## indium gallium oxide InGaO3 (R-3), biaxially strained by -2% in the (0001) plane
SevenNet-l3i5+D3(BJ) (machine-learned potential) results
strain energy per atom: 10.47 meV/atom
average in-plane stress (σxx + σyy)/2 (tensile > 0): -7.498 GPa

## Pb3Si3N8 (P-6)
PBE0 results
calculated direct gap Eg,dir: 1.952 eV

## WMoSe2Te2 (P-6m2), +1.5% uniaxial strain along [1-100]
HSE06@PBE results
calculated energy band gap: 1.09 eV

## SnSi5C6 (P3m1), -1.6% biaxial strain in the (0001) plane
PBE+D3 results
mh* (harmonic average over directions): 0.614 m0
strain energy per atom: 9.646 meV/atom
average in-plane stress (σxx + σyy)/2 (tensile > 0): -8.854 GPa

## cesium lithium tin nitride CsLiSnN2 (P-4m2)
r2SCAN+rVV10 results
average electron effective mass: 0.23 m0

## tantalum vanadium nitride TaVN2 (P-6m2), ordered P-6m2 structure with 100% unlike-atom pairs
PBEsol results
average volume per atom: 11.2 Å^3/atom

## LaSiGeTaO8 (I-4m2)
LDA results
average volume per atom: 12.0 Å^3/atom

## HfSnSi2O8 (I-4m2)
MACE-MPA-0 (machine-learned potential) results
average volume per atom: 11.0 Å^3/atom

## HfTiN2 (P-6m2), -3% biaxial strain in the (11-20) plane, other dimensions held
PBEsol results
remark: doubtful
average electron speed at the Fermi level: 4.554 10⁵ m/s

## barium titanium lead oxide Ba2TiPbO6 (Fm-3m)
r2SCAN0 results
calculated direct gap Eg,dir: 3.689 eV

## CuCd intermetallic (Fd-3m)
PET-OMat-S (machine-learned potential) results
remark: without LO-TO splitting
ω_max(Γ): 157 cm⁻¹

## Sr2Cr2Ti4O13 (C2/m)
PBE+U results
average volume per atom: 12.6 Å^3/atom

## ordered GeS0.25Se0.75 (Pm), +1% [001] uniaxial strain
rev-vdW-DF2 results
longest Se bond length in the first coordination shell: 2.603 Å
⟨ε⊥⟩: -0.123 %

## gold copper antimonide AuCuSb (P4/nmm)
vdW-DF2 results
density of states within about 0.2 eV of the Fermi energy: 0.329 states/eV per atom

## MgZn4S4Se (R3m), +4.5% uniaxial strain along [0001], other dimensions held
PBEsol results
average electron effective mass: 0.14 m0

## Ge5SiN8 (Pm)
HSE06@PBE results
calculated energy band gap: 3.57 eV

## HfSn3S8 (I-42m)
PBE results
mass density: 4.923 g/cm³
average nearest-neighbor distance ⟨dNN⟩: 2.507 Å
length of lattice vector a: 6.146 Å
cell parameter along the c axis: 14.13 Å
average Sn-site bond length (first coordination sphere): 2.743 Å

## La2FeSiO6 (P-1)
HSEsol results
remark: not the ground state
largest single-site spin moment (m_max): 3.402 Bohr magnetons

## ordered NbW0.5Mo0.5Se4 (Pmm2)
rev-vdW-DF2 results
length of lattice vector a: 3.379 Å
lattice parameter b: 12.85 Å
cell parameter along the c axis: 5.850 Å
mass density: 7.173 g/cm³
average nearest-neighbor distance ⟨dNN⟩: 2.559 Å

## ordered MoS0.5Se1.5 (P2/m), under +3% shear between [010] and [001]
PBE+D3(BJ) results
strain energy per atom: 1.190 meV/atom
τ: 0.648 GPa

## ordered Ga0.8Al0.2N (R3m), under +2.25% shear between [1-100] and [0001]
SevenNet-0+D3(BJ) (machine-learned potential) results
strain energy per atom: 1.378 meV/atom
τ: 1.732 GPa

## Ga4Al3N4As3 (Cm)
MACE-MPA-0 (machine-learned potential) results
remark: doubtful: it relaxed to a cell whose proportions differ from the given one's by over 8%
compression modulus: 93 GPa

## β-NaS (P63/mmc)
r2SCAN results
remark: doubtful: it includes the strain energy of another functional's geometry
heat of formation: -1.02 eV/atom
expt.: formation enthalpy = -398 kJ/mol for Na2S2 (powder, 298.15 K, experimental value quoted from the National Bureau of Standards tables)

## AgAuCd2Bi2 (R3m)
PBE results
density of states within about 0.2 eV of the Fermi energy: 0.366 states/eV per atom